{"formula": "Zn2HfSnO6", "sg": "R3", "case": "under biaxial strain of -0.8% in the (11-20) plane", "xc": "PBEsol", "volume [Å³/atom]": 11.3}
{"formula": "CoIr2Si6", "sg": "P-3m1", "case": "-1% [1-100] uniaxial strain", "xc": "optB86b-vdW", "volume [Å³/atom]": 14.6}
{"formula": "K2S3", "sg": "Cmc2_1", "case": "under biaxial strain of +3% in the (001) plane", "xc": "r2SCAN+D3(BJ)-ATM", "volume [Å³/atom]": 27.5, "experimental value": "unstrained K2S3 (Cmc21): volume 27.08 Å³/atom (diffraction)"}
{"formula": "ZrGeO4", "sg": "Pmn2_1", "case": "under biaxial strain of +3% in the (100) plane", "xc": "MS2", "volume [Å³/atom]": 11.7, "experimental value": "unstrained ZrGeO4 (I41/a): volume 10.41 Å³/atom (diffraction)"}
{"formula": "Zr4AlN3", "sg": "P6_3/mmc", "xc": "PBE", "volume [Å³/atom]": 14.3}
{"formula": "PtS2", "sg": "P-3m1", "case": "-0.5% [11-20] uniaxial strain", "xc": "PBE+D3(BJ)", "volume [Å³/atom]": 17.3, "experimental value": "unstrained PtS2 (P-3m1): volume 18.26 Å³/atom (diffraction)"}
{"formula": "face-centered cubic Ru", "xc": "r2SCAN", "volume [Å³/atom]": 13.6, "experimental value": "Ru (P63/mmc): volume 13.57 Å³/atom (diffraction)"}
{"formula": "Zn2SSe", "sg": "P3m1", "xc": "PET-OMat-S (machine-learned potential)", "volume [Å³/atom]": 21.9}
{"formula": "ZrSSe", "sg": "P3m1", "xc": "PBE+D3(BJ)", "volume [Å³/atom]": 23.1}
{"formula": "HfSnSe4", "sg": "P-3m1", "xc": "optB88-vdW", "volume [Å³/atom]": 26.7}
{"formula": "berlinite AlPO4", "sg": "P3221", "xc": "PBE", "volume [Å³/atom]": 13.7, "experimental value": "volume 12.88 Å³/atom (298 K, diffraction)"}
{"formula": "HgZnS2", "sg": "R3m", "xc": "PBE", "volume [Å³/atom]": 23.4}
{"formula": "MgZn2O3", "sg": "Cm", "case": "Cm order with 44% unlike pairs", "xc": "PBE", "volume [Å³/atom]": 12.3}
{"formula": "Rb6BiAs", "sg": "P4/mmm", "xc": "PBE", "volume [Å³/atom]": 44.0}
{"formula": "CoAgAl2", "sg": "P4/mmm", "xc": "SevenNet-l3i5 (machine-learned potential)", "volume [Å³/atom]": 14.1}
{"formula": "SnHgSeTe", "sg": "Pmm2", "case": "+4.5% [010] uniaxial strain", "xc": "PBE+D3(BJ)", "volume [Å³/atom]": 28.0}
{"formula": "NbMoN2", "sg": "Pmm2", "xc": "PBEsol", "volume [Å³/atom]": 10.3}
{"formula": "CSi3", "sg": "P3m1", "xc": "PBE", "volume [Å³/atom]": 14.8}
{"formula": "In2AlP2Sb", "sg": "I-4m2", "case": "under biaxial strain of +0.75% in the (001) plane", "xc": "LDA", "volume [Å³/atom]": 26.1}
{"formula": "MnFeCo3Ni3", "sg": "P-4m2", "case": "under biaxial strain of -1% in the (001) plane", "xc": "MEAM (force field)", "volume [Å³/atom]": 11.2}
{"formula": "L10 NiFe", "sg": "P4/mmm", "case": "under an applied pressure of 20 GPa", "xc": "PET-OMat-S (machine-learned potential)", "volume [Å³/atom]": 9.9, "experimental value": "NiFe (P4/mmm) at ambient pressure: volume 11.49 Å³/atom (diffraction)"}
{"formula": "MgMnTe2", "sg": "Cm", "xc": "PBEsol", "volume [Å³/atom]": 31.3}
{"formula": "HfZr3S8", "sg": "P-4m2", "case": "under an applied pressure of 3 GPa", "xc": "PET-MAD-S 1.6 (machine-learned potential)", "volume [Å³/atom]": 20.3}
{"formula": "Sn2Cu", "sg": "I4/mmm", "xc": "PBE", "volume [Å³/atom]": 22.1}
{"formula": "SiIn", "sg": "Fm-3m", "xc": "PBEsol", "volume [Å³/atom]": 21.3}
{"formula": "Ag2InGaTe4", "sg": "Fmm2", "case": "+3.6% [010] uniaxial strain", "xc": "PET-OMAD-S (machine-learned potential)", "volume [Å³/atom]": 31.9}
{"formula": "LuBa2Cu3O6", "sg": "P4/mmm", "case": "+2.4% uniaxial strain along [001]", "xc": "PBE", "volume [Å³/atom]": 15.3, "experimental value": "unstrained LuBa2Cu3O6 (P4/mmm): volume 14.55 Å³/atom (diffraction)"}
{"formula": "β-Si3N4", "case": "under biaxial strain of +0.8% in the (11-20) plane", "xc": "PBEsol", "volume [Å³/atom]": 10.6, "experimental value": "unstrained Si3N4 (P63/m): volume 10.39 Å³/atom (150 K, diffraction)"}
{"formula": "SnSi3C2Ge2", "sg": "Cmm2", "xc": "PET-MAD-S 1.6 (machine-learned potential)", "remark": "doubtful: it relaxed to a cell whose proportions differ from the given one's by over 8%", "volume [Å³/atom]": 16.3}
{"formula": "TiNbSi4", "sg": "Pmma", "case": "-3% biaxial strain in the (001) plane", "xc": "r2SCAN", "volume [Å³/atom]": 14.0}
{"formula": "NbAl2", "sg": "I4/mmm", "xc": "r2SCAN", "volume [Å³/atom]": 16.3}
{"formula": "NaSbVO4", "sg": "P4_322", "xc": "PBE+U", "volume [Å³/atom]": 13.3}